Simulation summary

| Formula | Symmetry | Case | Method | Result | lab value |
|---|---|---|---|---|---|
| Sb2Se2Te | R3m | -1% biaxial strain in the (0001) plane | PET-MAD-S 1.6+D3(BJ) (machine-learned potential) | energy relative to the unstrained cell 1.297 meV/atom; mean in-plane stress, positive in tension -0.728 GPa | - |
| hexagonal VNbN2 | P-6 | +1.5% biaxial strain in the (0001) plane | PBE | calculated band gap 0.00 eV | - |
| hexagonal Al3Hf2Sc2 | P6/mmm | - | r2SCAN | density of states within about 0.2 eV of the Fermi level 0.738 states/eV per atom | - |
| tetragonal RbCs2I3 | I4/mmm | - | r²SCAN+D3(BJ) | hole mass (harmonic mean over directions) 1.242 m_e | - |
| rhombohedral AlGa6P4As3 | R3m | - | GFN1-xTB (tight binding) | lowest optical phonon at the zone centre (negative if imaginary) 33.46 cm⁻¹ | - |
| tetragonal ordered Mg0.75Zn0.25Se | P4/mmm | - | revPBE | hole mass (harmonic mean over directions) 0.441 m_e | - |
| monoclinic Pt3VS8 | P2/m | on the lattice of VPt3Se8 | PBE | calculated band gap 0.00 eV | - |
| rhombohedral AlAgTe2 | R-3m | - | PET-MAD-S 1.6 (machine-learned potential) | volume 24.9 Å³ per atom | AlAgTe2 (I-42d): volume = 29.31 Å³/atom (diffraction) |